crystal  symmetry  case  theory  remark  result  experiment
enargite-type copper thiophosphate  -  -  vdW-DF-cx  -  calculated direct gap E_g^dir 1.08 eV  -
monoclinic manganese tetraboride  P2_1/c  -  revPBE+D3  -  formation energy per atom -0.35 eV/atom  -
orthorhombic heptachromium tricarbide  Pnma  -  MS2  -  m_spin(Cr) 0.53 μ_B  -
tetragonal Na2Ti2As2O  I4/mmm  -  r2SCAN+rVV10  -  atomic volume 17.8 A^3/atom  -
monoclinic Bi3O4Cl  C2/c  on the r2SCAN structure  evGW0  -  calculated band-gap energy 4.14 eV  optical gap = 2.79 eV (at an unstated temperature, on a powder)
monoclinic CuHg(SeO3)2  P2_1/c  -  PBE+D3  -  atomic volume 14.9 A^3/atom  volume = 14.51 Å³/atom (293 K, diffraction)
cubic silicon pyrophosphate  Pa-3  -  PET-MAD, harmonic, on a structure that the potential relaxed and DFT didn't  without LO-TO splitting  maximum zone-center phonon frequency (no LO-TO splitting) 1315 1/cm  highest zone-centre phonon = 1234 cm⁻¹ (cubic, polycrystal, Ag mode, Raman spectroscopy)
cubic boron arsenide  F-43m  -  RPBE  -  highest vibrational frequency at Γ including longitudinal-transverse optical splitting 672 1/cm; zone-center LO phonon frequency 672 1/cm  zone-centre LO phonon = 714 cm⁻¹ (zinc blende, Raman scattering)
alpha-sodium thioantimonate  -  -  r2SCAN  -  cell parameter a 7.133 Å; cell length c 7.340 Å  a = 7.145, c = 7.277 Å (tetragonal)
rutile zinc fluoride  P4_2/mnm  -  r2SCAN+rVV10  -  highest vibrational frequency at Γ including longitudinal-transverse optical splitting 530 1/cm  -
orthorhombic ZnSb  Pbca  -  AM05  -  cell parameter a 6.163 Å; unit-cell edge length b 7.693 Å; cell length c 8.083 Å  a = 6.205, b = 7.746, c = 8.103 Å (orthorhombic ZnSb, 300 K, powder XRD, on the paper's own axes)
2-manganese tetraphosphide  P-1  -  vdW-DF2  -  net magnetization 0.00 μB per atom  -